WC run on InAl2Sb3 (I-4m2) (remark: doubtful: it includes the strain energy of another functional's geometry) finished: enthalpy of formation = -0.11 eV/atom
PBE+D3(BJ) run on In4Se3S (P3m1), Bi substituting for Se (site 1 of 3), 1 in 12 finished: ΔE_sub = 2.02 eV
DFT (PBEsol) run on MgHgZn2S4 (P3m1) (remark: doubtful) finished: εs = 10.5
DFT (r2SCAN) run on Cs2PO3F (Pnma) finished: ρ = 4.132 g/cm3, average nearest-neighbor distance ⟨dNN⟩ = 1.981 angstrom, lattice constant a = 8.338 angstrom, b = 6.371 angstrom, c = 11.01 angstrom, average distance between Cs and its 7 nearest neighbours = 3.171 angstrom [observed: a = 8.308, b = 6.381, c = 11.036 Å (240 K, X-ray diffraction, on the paper's own axes)]
DFT (PBEsol) run on VNbO4 (Imm2), F substituting for O (next to 1 Nb and 2 V), 6.25% F finished: net spin magnetic moment per cell = 8.762 μB, highest spin magnetic moment among all atomic sites = 1.686 μB
DFT (LDA) run on TiPd2PtSi3Ge (Pm) (remark: doubtful: it includes the strain energy of another functional's geometry) finished: ΔH_mix relative to TiPt3Si3Ge (Pm) and TiPd3Si3Ge (Pm) = 17.68 meV per atom
DFT (r2SCAN) run on ordered Ge0.75Si0.25O2 (C2/m), Sb on the Si site (Sb_Si), 1 in 4 (remark: doubtful) finished: ΔE_sub = 6.46 eV
DFT (PBE) run on α-Si3N4 (P31c), neutral Si vacancy (site 2 of 2), 28-atom cell finished: net spin magnetic moment per cell = 4 μB, highest spin magnetic moment among all atomic sites = 0.952 μB
DFT (r2SCAN) run on RuCuAl12 (Amm2), Zn on the Al site (Zn_Al) (next to 9 Al and 2 Ru), 1 in 48 finished: average distance from the dopant site to its 11 nearest neighbors = 2.833 angstrom, change in average atomic volume = -0.061 %
RPBE+D3 run on rutile SnO2 (P4_2/mnm), (100)-oriented surface, 12.1 Å film finished: surface energy = 1.23 J/m^2
DFT (PBE) run on Cu, (001)-oriented surface, 5.4 Å film finished: average nearest-neighbor distance ⟨dNN⟩ = 2.544 angstrom, film thickness (nucleus to nucleus) = 3.552 angstrom, shortest nearest-neighbor distance = 2.544 angstrom
DFT (PBE) run on BaCuB2O5 (C2) finished: highest spin magnetic moment among all atomic sites = 0.590 μB
revPBE run on W, (110)-oriented surface, 11.2 Å film (remark: doubtful: it includes the strain energy of another functional's geometry) finished: surface energy = 3.13 J/m^2 [observed: W (Im-3m): mean surface energy 2.8 J/m² (solid-vapor surface)]
HSE06@PBE run on TlI, (110)-oriented film, about 15 Å thick finished: calculated direct band gap = 2.230 eV
DFT (LDA) run on HfZr2Se6 (R-3), atomically thin sheet, 4 layers finished: ionization potential = 5.79 eV
DFT (PBEsol) run on NiCu2Al (R-3m), (11-20)-oriented surface, 7.8 Å film finished: surface energy = 1.59 J/m^2